Computed values

## CoSc3C4 (space group #71), (100) surface, d_slab = 5.1 Å
PW91 results
calculated VBM–CBM gap: 0.00 eV
observed: bulk CoSc3C4 (Immm): band gap 0 eV (a metal, no gap)

## ordered CdI1.5Cl0.5 (space group #166)
SevenNet-l3i5+D3(BJ) (machine-learned potential) results
volume: 33.6 A^3/atom

## beta-Y2Si2O7 (space group C2/m), neutral O interstitial, 33-atom cell, from the pure elements
DFT (PBE) results
defect formation energy: 1.53 eV

## monoclinic indium monoselenide, nanosheet, thickness of 3 layers
HSE06@PBE results
calculated direct band gap: 2.164 eV
observed: bulk InSe (rhombohedral, R3m): smallest direct gap 1.35 eV

## ordered In0.5Ga0.5Se (space group #160), V_Ga⁰, 28-atom cell, μi = μi(pure element)
PET-OMat-S+D3(BJ) (machine-learned potential) results
defect formation energy: 1.61 eV

## SnGeSi2O8 (space group C2)
r2SCAN meta-GGA results
calculated VBM–CBM gap: 4.11 eV

## ordered Sc0.8In0.2N (space group #166), V_N⁰ (site 2 of 3), 30-atom cell, μi = μi(pure element)
DFT (PBEsol) results
defect formation energy: 3.59 eV

## P-gold(I) bromide
r²SCAN+D3(BJ) results
electron effective mass: 0.71 m_e

## GaAl2P2As (space group #44), (010) surface, d_slab = 17.6 Å
PBEsol+D3(BJ) results
ionisation energy: 5.33 eV

## AgCa (space group #63)
DFT (PBE) results
cell parameter a: 4.126 Å
unit-cell parameter b: 11.50 Å
lattice parameter c: 4.621 Å
density ρ: 4.482 g cm⁻³
average nearest-neighbor distance ⟨dNN⟩: 3.040 Å
minimum distance between any two atoms: 2.889 Å
observed: a = 4.08, b = 11.48, c = 4.65 Å (diffraction, on the paper's own axes)

## diamond cubic silicon (space group #227), (001) surface, 5.5 Å layer with hydrogen surface passivation
WC results
conduction band minimum below the vacuum level: 3.44 eV

## In6PAs5 (space group P3m1), Se substituting for As (site 2 of 5), 1 in 20
optB88-vdW results
remark: doubtful: it includes the strain energy of another functional's geometry
energy of substitution: -0.46 eV

## ordered Al0.5Ga0.5N (space group #123)
DFT (PBE) results
remark: doubtful: it includes the strain energy of another functional's geometry
energy of mixing ΔE_mix (reference states: AlN and GaN, both in space group Fm-3m): 40.48 meV atom⁻¹

## InSc3YN5 (space group #107), (110) surface, d_slab = 6.9 Å
DFT (PBE) results
remark: doubtful: it includes the strain energy of another functional's geometry
surface energy: 0.88 J m⁻²

## WGeSi (space group P4/nmm)
DFT (PBEsol) results
cell parameter a: 3.252 Å
lattice parameter c: 8.029 Å

## ordered Na0.75Li0.25H (space group #221)
vdW-DF-cx results
volume: 13.2 A^3/atom